formula & space group & case & expt. & method & remark & top optical phonon [cm⁻¹] \\
\hline
VPd & Pmma & - & - & MACE-MPA-0 (machine-learned potential) & without LO-TO splitting & 198 \\
Mg$_{2}$Co$_{3}$Ga & R$\bar{3}$m & (0001) plane strained biaxially by -1% & - & r2SCAN & without LO-TO splitting & 346 \\
Sn$_{4}$PbS$_{2}$Se$_{3}$ & Imm2 & at 2 GPa & - & PBEsol & without LO-TO splitting & 200 \\
Hf2SnSiO8 & Cmm2 & - & - & MACE-MPA-0 (machine-learned potential) & without LO-TO splitting & 791 \\
ordered InAs$_{0.25}$P$_{0.75}$ & Pm$\bar{3}$m & uniaxial ε_[110] = +2%, ε$_{⊥}$ = 0 & - & r2SCAN & without LO-TO splitting & 244 \\
InSi2 & R-3m & - & - & HSE12s & without LO-TO splitting & 465 \\
Nb2Ti2GeSi & P4mm & - & - & MACE-MPA-0 (machine-learned potential) & without LO-TO splitting & 376 \\
RhAsTe & Pmn2$_{1}$ & - & - & r2SCAN & without LO-TO splitting & 252 \\
Al2BiSbTe4 & P2/m & at 3 GPa & - & HSEsol & without LO-TO splitting & 277 \\
Al8In & I4/mmm & - & - & PET-OMat-S (machine-learned potential) & without LO-TO splitting & 267 \\
Zr$_{2}$Fe$_{2}$Al & Immm & +1.5% uniaxial strain parallel to [100] & - & HSE12 & without LO-TO splitting & 327 \\
Nb4VCrC2N4 & Cm & - & - & PBEsol & without LO-TO splitting & 695 \\
LiCo$_{2}$Si & Fm$\bar{3}$m & - & - & WC & without LO-TO splitting & 551 \\
LaLi$_{2}$InO$_{4}$ & P$\bar{3}$m1 & - & - & HSE06 & without LO-TO splitting & 899 \\
Sc2NiZn & Amm2 & on the lattice of Y2NiZn & - & PBEsol & without LO-TO splitting & 204 \\
TaPt$_{2}$Ag & I4/mmm & lattice fixed to that of HfPt$_{2}$Ag & - & PBEsol & without LO-TO splitting & 174 \\
PdNiAuIn & Pmmm & (001) plane strained biaxially by -3%, remaining dimensions unchanged & - & HSE06 & without LO-TO splitting & 229 \\
ordered Sn$_{0.5}$Ge$_{2.5}$Pb$_{2}$ & R3m & - & - & r2SCAN & without LO-TO splitting & 213 \\
CdZn$_{2}$Se$_{3}$ & P3m1 & - & - & HISS & without LO-TO splitting & 234 \\
RbReCl$_{6}$ & R$\bar{3}$ & (10$\bar{1}$0) plane strained biaxially by +1% & - & PBEsol & without LO-TO splitting & 373 \\
HfRh$_{2}$Cu & P4/mmm & - & - & HSE06 & without LO-TO splitting & 217 \\
CaMgO$_{2}$ & Pmmn & (001) plane strained biaxially by +0.8% & - & PBEsol & without LO-TO splitting & 523 \\
rutile MgF$_{2}$ & P4$_{2}$/mnm & shear strain of +4.5% between the [001] and [110] directions & unstrained MgF2 (rutile, P42/mnm): highest zone-centre phonon 511.2 cm⁻¹ (single crystal, 300 K, Raman spectroscopy) & PBEsol & without LO-TO splitting & 508 \\
Fe$_{2}$Si & P$\bar{3}$m1 & (0001) plane strained biaxially by -0.5% & - & PBEsol & without LO-TO splitting & 381 \\